Simulation summary

Calculations on AlB3Ga2P6 (Cm, no. 8) with GGA-PBE yield a calculated band-gap energy of 0.54 eV.

With GGA-PBE, we obtain for bcc In an average volume per atom of 27.6 Å3/atom. As measured, In (I4/mmm) has a volume of 26.02 Å³/atom (diffraction).

Calculations on a neutral v_{Be} center in BeO4Zn3 (I-42m, no. 121) (32-atom cell) with GGA-PBE yield a net spin magnetisation per cell of 1.967 Bohr magnetons and a maximum local spin moment of 0.346 Bohr magnetons.

Calculations on a (10-10) slab of F6Li2Sn (P-31m, no. 162) (17.5 Å film) with HSE06 hybrid DFT yield a VBM depth below vacuum of 10.58 eV.

With GGA-PBE, we obtain for the (10-10) surface of TiO (P-62m) (11.6 Å film) an electron work function of 3.63 eV. In the lab, TiO (phase not stated) shows a work function of 4.7 eV (photoemission spectroscopy).

Calculations on a W_{Nb} center in ordered LiTa0.5Nb0.5O3 (R3, no. 146) (1 in 4) with GGA-PBEsol (remark: doubtful) yield a maximum local spin moment of 0.589 Bohr magnetons.

With MACE-MPA-0 (machine-learned potential), we obtain for a (111) slab of AcH2 (Fm-3m, no. 225) (13.5 Å film) a surface energy γ of 0.55 J/m².

Calculations on a (100) slab of Bi2O2S (I4/mmm, no. 139) (7.6 Å film) with HSE06@PBE yield a calculated direct gap Eg,dir of 2.581 eV.

Calculations on a (001) slab of LaMg2Ni (Cmcm, no. 63) (4.1 Å film) with r2SCAN meta-GGA yield an electron work function of 3.22 eV.

Calculations on a (010) slab of ordered Ga0.6Al0.4P0.8As0.2 (Cm, no. 8) (5.8 Å film) with GGA-PBEsol yield an EA of 5.12 eV.

With r2SCAN meta-GGA, we obtain for a F_{O} center (site 3 of 4) in ordered Zr0.25Hf0.75O2 (P2/m, no. 10) (1 in 16) an a of 4.884 Å, a cell length b of 3.219 Å, a lattice parameter c of 9.776 Å, an average bond length at the dopant site (3 nearest neighbors) of 2.273 Å and a change in average atomic volume of 1.319 %.

With MS2, we obtain for Co4Hf5Ni (P4/mmm, no. 123) a density of states within about 0.4 eV of the Fermi energy of 0.639 states/eV per atom and a spin polarization around the Fermi energy of 39.74 %.

Calculations on a P_{S} center in PtS2 (P-3m1, no. 164) (under -0.8% of biaxial strain in the (0001) plane, 1 in 18) with GGA-PBEsol (remark: doubtful: it includes the strain energy of another functional's geometry) yield a substitutional energy of 0.23 eV.

With PET-OMat-S (machine-learned potential), we obtain for α-GeSe (Pnma, no. 62) (remark: doubtful: it includes the strain energy of another functional's geometry) a ΔEf of -0.22 eV/atom. When GeSe (Pnma) is measured, the formation enthalpy is -50.3 kJ/mol (298.15 K, fluorine combustion calorimetry).

With GGA-PBEsol, we obtain for a (100) slab of GaIn2NSb2 (I-4m2, no. 119) (4.1 Å film) a surface energy γ of 0.37 J/m².

Calculations on a neutral v_{Fe} center in AsFeLi (P4/nmm, no. 129) (24-atom cell) with GGA-PBEsol yield a density of states within about 0.4 eV of the Fermi energy of 0.617 states/eV per atom, a spin polarization around the Fermi energy of -21.44 %, a net spin magnetisation per cell of 2.767 Bohr magnetons and a maximum local spin moment of 1.276 Bohr magnetons.

Calculations on a Cl_{O} center (site 2 of 4) in Ca2GeO4 (P21/c, no. 14) (1 in 16) with GGA-PBEsol yield a substitutional energy of 3.56 eV.

Calculations on CuAu-I ordered In0.5Ga0.5As (P-4m2, no. 115) (under +1.5% of biaxial strain in the (001) plane) with GGA-PBE yield an a of 4.277 Å and a lattice parameter c of 5.904 Å.

Calculations on a P_{Se} center in MgSe2 (P63/mmc, no. 194) (1 in 16) with r2SCAN meta-GGA yield an a of 4.150 Å, a lattice parameter c of 9.846 Å, a mean dopant–nearest-neighbour distance of 2.248 Å and a change in average atomic volume of -0.929 %.

With MACE-MPA-0 (machine-learned potential), we obtain for a neutral N_{i} center in Al5Ga2 (R-3m, no. 166) (28-atom cell, Ga-rich) a formation energy of -1.30 eV.

Calculations on C5NNb3Ta3 (C2, no. 5) with PET-OMat-S (machine-learned potential) yield a Debye temperature from elastic constants of 527.0 K.

Calculations on a neutral Va_{C} center (next to 4 Ti and 2 V) in C2TiV (P4/mmm, no. 123) (32-atom cell) with r2SCAN meta-GGA yield a density of states within about 0.4 eV of the Fermi energy of 0.384 states/eV per atom.

With DFT-LDA, we obtain for KNaNbO6Sb (F-43m, no. 216) an average volume per atom of 12.1 Å3/atom.

Calculations on Si2W (C2, no. 5) with GGA-PBE yield an a of 13.84 Å, a cell length b of 7.992 Å and a lattice parameter c of 8.092 Å.

Calculations on Al2PSb (R3m) with HSE06 hybrid DFT yield a calculated largest spacing between adjacent energy levels near the Fermi level of 1.153 eV and a calculated energy of the lowest unoccupied state relative to the highest occupied state of 1.153 eV.

With rigid-ion Morse (force field), we obtain for ordered Ge0.5Si0.5O2 (P321, no. 150) an average volume per atom of 18.2 Å3/atom.

Calculations on ordered Ga0.6Al0.4P0.4As0.6 (Cm, no. 8) with PET-OMAD-S (machine-learned potential) yield an average volume per atom of 21.7 Å3/atom.

Calculations on Ba4Sn3PbS8 (P1) with GGA-PBE yield an average volume per atom of 30.8 Å3/atom.

Calculations on a (11-20) slab of ordered NiS0.5Se0.5 (P-6m2, no. 187) (7.1 Å film) with GGA-PBE yield a density of states within about 0.2 eV of the Fermi energy of 1.094 states/eV per atom.

With GGA-PBEsol, we obtain for the (110) surface of ThSi2-type BaGe2 (I41/amd) (8.3 Å film) a nearest-neighbor distance averaged over all atoms of 2.745 Å, a separation of the film's two opposite outermost atomic planes of 6.688 Å and a shortest interatomic distance of 2.413 Å.

With GGA-PBEsol, we obtain for a (001) slab of ordered W0.6Mo0.4 (C2/m, no. 12) (10.0 Å film) a surface energy γ of 3.65 J/m².

Calculations on a (110) slab of 3C-CSi (F-43m, no. 216) (6.2 Å film, hydrogen-capped) with GGA-PBE (remark: doubtful: it includes the strain energy of another functional's geometry) yield a surface energy referenced to the bulk and molecular H2 of -0.070 J/m².